Compound & Space group & Case & measured & Theory & Remark & Result \\
\hline
MoTiSe$_{4}$ & Imma, No. 74 & - & - & PET-MAD-S 1.6 (machine-learned potential) & - & volume 21 Å³ per atom \\
BVSi2 & R3m & - & - & DFT (PBEsol) & - & volume 12 Å³ per atom \\
PbSi$_{3}$C$_{2}$Ge$_{2}$ & Amm2, No. 38 & - & - & DFT (PBEsol) & - & volume 17 Å³ per atom \\
SnWSe$_{4}$ & P3m1, No. 156 & - & - & rev-vdW-DF2 & - & density of states within about 0.2 eV of the Fermi level 0.294 states/eV per atom \\
ordered Si$_{2.5}$Ge$_{0.5}$N$_{4}$ & Pm, No. 6 & -3% [100] uniaxial strain & - & GFN1-xTB (tight binding) & - & energy relative to the unstrained cell 6.331 meV/atom; uniaxial stress, positive in tension -5.664 GPa \\
ordered HfS$_{1.5}$Se$_{0.5}$ & P3m1, No. 156 & - & - & GW (G0W0 from LDA) & - & calculated band gap 1.1 eV \\
TaHfSi$_{4}$ & F222, No. 22 & - & - & PET-OMat-S (machine-learned potential) & without LO-TO splitting & highest zone-center phonon 390 cm⁻¹ \\
ZnSnMg$_{2}$O$_{4}$ & I4mm, No. 107 & P = 6 GPa & - & AM05 & doubtful & hole mass (harmonic mean over directions) 1.420 m_e \\
ordered Ba$_{0.5}$Sr$_{0.5}$HfO$_{3}$ & Imm2, No. 44 & P = 5 GPa & - & vdW-DF-C09 & - & volume 14 Å³ per atom \\
CuNa$_{2}$LiSe$_{2}$ & P$\bar{6}$m2, No. 187 & biaxial ε$_{∥}$ = -0.5%, (0001) plane & - & SevenNet-l3i5 (machine-learned potential) & - & energy relative to the unstrained cell 0.376 meV/atom; mean in-plane stress, positive in tension -0.604 GPa \\
cubic barium fluoride & - & - & - & r2SCAN+D3(BJ) & doubtful & hole mass (harmonic mean over directions) 3.790 m_e \\
ordered Mo$_{0.5}$W$_{0.5}$Sb & P$\bar{3}$m1, No. 164 & fixed CrWSb$_{2}$ cell & - & DFT (PBE) & - & mean distance to the nearest neighbour 2.763 Å; mean distance from the Mo site to its 8 nearest neighbours 2.818 Å \\
PtIrTi$_{2}$Si$_{4}$ & Pm, No. 6 & - & - & DFT (PBE) & - & lattice constant a 4.677 Å; lattice constant b 3.849 Å; lattice constant c 6.506 Å; density 8.443 g/cm³; mean distance to the nearest neighbour 2.410 Å; β of the conventional cell 91.15 ° \\
Al & Fm-3m & - & melting point = 933.47 K (α-Al, fcc) & r2SCAN meta-GGA & - & density of states within about 0.2 eV of the Fermi level 0.356 states/eV per atom; mean Fermi velocity 15.29 10⁵ m/s; melting point 1076 K \\
CrSeO$_{6}$ & Pmma, No. 51 & - & - & r2SCAN meta-GGA & doubtful & density of states within about 0.4 eV of the Fermi level 0.318 states/eV per atom \\
zinc-blende boron nitride & - & P = 6 GPa & BN (zinc blende (cubic), F-43m) at ambient pressure: highest zone-centre phonon = 1056 cm⁻¹ (Raman scattering) & DFT (PBE) & without LO-TO splitting & highest zone-center phonon 1048 cm⁻¹ \\
elemental silver & - & - & volume = 16.87 Å³/atom (diffraction) & r2SCAN+D3(BJ) & - & volume 17 Å³ per atom \\
Mn2VSbTe5 & - & sheet, +3% biaxial strain in its plane & - & PET-OMat-S (machine-learned potential) & - & energy relative to the unstrained cell 10.12 meV/atom; mean in-plane stress, positive in tension 3.222 N/m \\
rubidium tellurite & C2/m, No. 12 & biaxial ε$_{∥}$ = +2%, (010) plane & unstrained Rb2TeO3 (C2/m): volume = 22.73 Å³/atom (diffraction) & PET-OMAD-S (machine-learned potential) & - & volume 24 Å³ per atom \\
ordered Hf$_{0.5}$Zr$_{0.5}$V$_{2}$N$_{3}$ & C2/m, No. 12 & - & - & PW91 & - & density of states within about 0.4 eV of the Fermi level 0.595 states/eV per atom \\
Al$_{2}$Ga$_{4}$P$_{3}$Sb$_{3}$ & Pm, No. 6 & - & - & DFT (PBE) & - & calculated band gap 0.0 eV \\
barium vanadium ruthenium oxide Ba$_{2}$VRuO$_{6}$ & P4/mmm & - & - & r2SCAN meta-GGA & - & calculated band gap 0.0 eV \\
GaSc$_{2}$Y$_{3}$N$_{6}$ & P3m1, No. 156 & - & - & PW91 & - & calculated band gap 0.3 eV \\
Mg$_{2}$GeHfO$_{6}$ & R3, No. 146 & - & - & r2SCAN meta-GGA & doubtful & hole mass (harmonic mean over directions) 1.668 m_e \\
delafossite copper indium oxide & - & (11$\bar{2}$0) plane strained biaxially by +1.6%, remaining dimensions unchanged & - & DFT (PBEsol) & - & calculated band gap 0.2 eV \\
ordered Ge$_{0.3}$Si$_{0.7}$ & Imm2, No. 44 & - & - & rVV10 & - & hole mass (harmonic mean over directions) 0.179 m_e \\
In$_{2}$CuPS$_{2}$ & I$\bar{4}$m2, No. 119 & P = 4.5 GPa & - & HSE06 hybrid DFT & - & calculated band gap 1.2 eV \\
ordered Sn$_{0.75}$Si$_{0.25}$Se$_{2}$ & P$\bar{3}$m1, No. 164 & - & - & MACE-MPA-0+D3(BJ) (machine-learned potential) & - & volume 25 Å³ per atom \\
ScInGa2O6 & Cm & +2% biaxial strain in the (001) plane & - & SevenNet-0+D3(BJ) (machine-learned potential) & - & energy relative to the unstrained cell 5.853 meV/atom; mean in-plane stress, positive in tension 3.908 GPa \\
α-TiNBr & Pmmn & -4.5% uniaxial strain along [001] & - & PBE+D3(BJ) & - & longest distance from N to its first shell of neighbours 2.006 Å; mean transverse strain 0.343 % \\
PtNi & R$\bar{3}$m, No. 166 & - & PtNi (disordered, Fm-3m): saturation moment per atom = 0.25 μB (disordered, vibrating sample magnetometer) & r2SCAN meta-GGA & - & magnetic moment 0.6 μB per atom \\
MoTiHfN$_{3}$ & P3m1, No. 156 & - & - & PET-OMat-S (machine-learned potential) & - & shear modulus (Hill average) 87.14 GPa; Young's modulus (Hill average) 234.4 GPa; elastic constant C11 327.7 GPa; elastic constant C12 171.5 GPa; elastic constant C13 234.9 GPa; elastic constant C33 361.6 GPa \\